At the WC level, KTaAs2 (space group I-42d, No. 122) shows a mean atomic volume of 33.1 Å3/atom.
According to SOGGA11, LiSrAs (space group P63/mmc, No. 194) has a mean atomic volume of 24.3 Å3/atom. When LiSrAs (Pnma) is measured, the volume is 23.13 Å³/atom (295 K, diffraction).
According to DFT-LDA, CaCo2SiSn (space group I4mm) has a density of electronic states g(E) within roughly 0.2 eV on either side of the Fermi level of 0.478 states/eV per atom.
According to GAM, GaAs (space group I4mm, No. 107) (remark: without LO-TO splitting) has a highest-frequency Γ mode without LO–TO splitting of 214 cm⁻¹. As measured, GaAs (F-43m) has a highest zone-centre phonon of 269 cm⁻¹ (far-infrared ellipsometry).
According to DFT-LDA, Cu2ZrAs2 (space group P-3m1, No. 164) has a wavenumber of the lowest-lying optical phonon at the Brillouin zone centre (negative if imaginary) of 83.27 cm⁻¹.
According to HSE, HfNb2TiC4 (space group P2/m) has a calculated band gap E_g of 0.00 eV.
At the GFN1-xTB (tight binding) level, cubic GaN (-3% (110) biaxial strain, out-of-plane dimension fixed) shows an E_strained − E_unstrained of 18.43 meV/atom and a mean in-plane normal stress in the tension-positive convention of -8.151 GPa.
At the HSE level, MgMnNi4Au2N2 (space group I4/mmm, No. 139) (remark: not the ground state; doubtful) shows a mean atomic volume of 12.1 Å3/atom.
According to GGA-PBEsol, K2YRuO6 (space group Fm-3m, No. 225) has a mean atomic volume of 13.7 Å3/atom.
At the r²SCAN-L level, AuSn (space group Pm-3m, No. 221) shows a calculated band gap E_g of 0.00 eV. Measurements on AuSn (B8_1, P63/mmc) find a band gap of 0 eV (a metal, no gap).
At the mBEEF level, CsYSnCl6 (space group P312, No. 149) (-2.25% (0001) biaxial strain) shows an E_strained − E_unstrained of 3.994 meV/atom and a mean in-plane normal stress in the tension-positive convention of -0.673 GPa.
According to DD-r²SCANH, Ba4MgTe5 (space group R-3m, No. 166) has a calculated band gap E_g of 2.63 eV.
At the GGA-PBEsol level, Ni3In2Ge (space group P6/mmm, No. 191) (-1.6% (11-20) biaxial strain) shows a lattice strain Δd/d_0 of the (11-20) planes of 1.607 %.
According to r²SCAN, AgCuSc2S4 (space group I-42m, No. 121) has an elastic modulus C13 of 59.75 GPa, an elastic modulus C33 of 71.08 GPa, an elastic modulus C44 of 15.42 GPa, a Poisson's ratio from the Hill-averaged bulk and shear moduli of 0.410, a v_L (polycrystal) of 4.854 km/s and a v_t (polycrystal) of 1.899 km/s.
At the GGA-PBEsol level, CaYZn4 (space group Immm, No. 71) shows a mean atomic volume of 19.9 Å3/atom.
At the vdW-DF2 level, Sn4Te4SeS (space group P2/m, No. 10) (remark: doubtful: this method may have relaxed the cell to another structure than the given one) shows a shear modulus (VRH average) of 4.77 GPa and an aggregate Young's modulus Y (VRH) of 13.48 GPa.
According to SevenNet-l3i5 (machine-learned potential), Pt5GaP (space group P4/mmm) (-1.5% uniaxial strain along [110]) has a wavenumber of the lowest-lying optical phonon at the Brillouin zone centre (negative if imaginary) of 52.69 cm⁻¹.
At the SCAN level, InGaAlP3 (space group Cm, No. 8) (remark: doubtful: it includes the strain energy of another functional's geometry) shows a formation energy per atom of -0.50 eV per atom.
At the PET-OMat-S (machine-learned potential) level, Fe2CoPb (space group F-43m) shows a v_L (polycrystal) of 3.981 km/s, a v_t (polycrystal) of 2.015 km/s and a Debye temperature from elastic constants of 277.9 K.
At the DFT-LDA level, Hf2Pb (space group I4/mcm) shows a mean atomic volume of 22.0 Å3/atom.
According to PET-MAD-S 1.6 (machine-learned potential), GaB4As5 (space group Cm, No. 8) has a mean atomic volume of 15.2 Å3/atom.
According to DFT-LDA, ordered Mg0.2Cd0.8Se (space group I-4, No. 82) (remark: doubtful: the result may owe much to the strain of another method's geometry) has a calculated band gap E_g of 0.68 eV.
At the PBEsol+D3 level, CuCNTe (space group P63mc, No. 186) shows a calculated band gap E_g of 1.47 eV.
At the PET-OMat-S (machine-learned potential) level, Pb4Cd2SeTe5 (space group P3m1, No. 156) shows a bulk modulus of 41 GPa.